Formula, Symmetry, experiment, Functional, Formation energy from the elements [eV/atom]
MnAs2O7, P-1, -, r2SCAN+U, -1.47
Sc5Co2Ge, I4/mcm, -, r2SCAN, -0.38
(CH5N)(S6)2, P1, -, rev-vdW-DF2, -0.03
NeFe2F6, Fm-3m, -, r2SCAN+U, -2.33
KSr2I4Br, I4/mcm, -, r2SCAN+rVV10, -1.96
Li2NiF5, P-1, -, r2SCAN+U, -2.53
CdI2-type ferrous chloride, -, FeCl2 (R-3m): formation enthalpy -1.1808 eV/atom (298.15 K), r2SCAN+rVV10, -1.15
NaF·3H2O, Imm2, -, r2SCAN+rVV10, -1.38
Na2ZrS3, C2/m, -, r2SCAN, -1.69
LiCrSe2, R-3m, -, r2SCAN, -1.10
CuHgSCl, Pmma, -, HSE06+D3, -0.48
Bi2F9, R-3, -, r2SCAN+rVV10, -2.04
TaOsSb, F-43m, -, PBE, -0.22
LaNi2Ga2, I4/mmm, -, LDA, -0.55
Cs2KOsO6, Fmm2, -, HSE06, -1.19
TiAl3-type VPt3, -, formation enthalpy -110 kJ/mol (direct synthesis calorimetry at 1473 K), r2SCAN, -0.52
TaS4, P2/m, -, r2SCAN+rVV10, -0.68
RbNa2FeF6, Fm-3m, -, r2SCAN+U, -2.65
matlockite-type europium oxychloride, -, formation enthalpy -903.4 kJ/mol (solution calorimetry in 1.000 N HCl), r2SCANh, -2.92
NaGeB3, Pm, -, r2SCAN, -0.10
HgFe2OF5, I-4m2, -, r2SCAN+U, -2.20
Cs3BAs2, C2/c, -, PBE, -0.38
HfNiOsB, Pmma, -, r2SCAN, -0.67
(POBr3)2(Br2), P-1, -, PBE+D3, -0.61